## SrNdGaO4 (space group I4mm)
DFT (r2SCAN) results
formation energy: -2.96 eV/atom

## ordered Ga0.25Al0.75N (space group Pmn2_1)
DFT (r2SCAN) results
formation energy: -1.39 eV/atom

## ordered HgSnSb1.5P0.5 (space group C2)
r²SCAN+rVV10 results
formation energy: 0.04 eV/atom

## La3GaO6 (space group Cmc21)
r²SCAN+rVV10 results
formation energy: -3.39 eV/atom

## Ho3Ni2Sn3 (space group Cmcm)
DFT (r2SCAN) results
formation energy: -0.74 eV/atom

## LiBa3Ti5Ta3O21 (space group Cmc2_1)
DFT (LDA) results
formation energy: -3.37 eV/atom

## La4Ni3Sb8 (space group I-42m)
r²SCAN+rVV10 results
formation energy: -0.91 eV/atom

## Sr3Mo2O9 (space group C2/c)
hybrid DFT (HSE06) results
formation energy: -2.55 eV/atom

## K2NiF4-type Ba2SnO4
DFT (r2SCAN) results
formation energy: -2.61 eV/atom

## BaAg8Al4 (space group I4/mmm)
DFT (r2SCAN) results
formation energy: -0.14 eV/atom

## BiTeI (space group P3m1)
r²SCAN+D4 results
formation energy: -0.42 eV/atom
observed: formation enthalpy = -82.58 kJ/mol (298 K, EMF data of Aliev and Babanly 2008)

## CaMg4Cd2 (space group P4_2/mnm)
DFT (r2SCAN) results
formation energy: -0.15 eV/atom